KCu2NbSe4 (Ama2): calculated and measured properties

Volume
- measured: 25.42 Å³/atom (diffraction)
- calculated, MACE-MPA-0 (machine-learned potential): 27.57 Å³/atom
- calculated, PET-OMat-S (machine-learned potential): 26.81 Å³/atom
- calculated, r2SCAN+rVV10: 25.27 Å³/atom
- calculated, r2SCANh: 26.26 Å³/atom
- calculated, r²SCAN: 26.19 Å³/atom
- calculated, GGA-PBE: 27.11 Å³/atom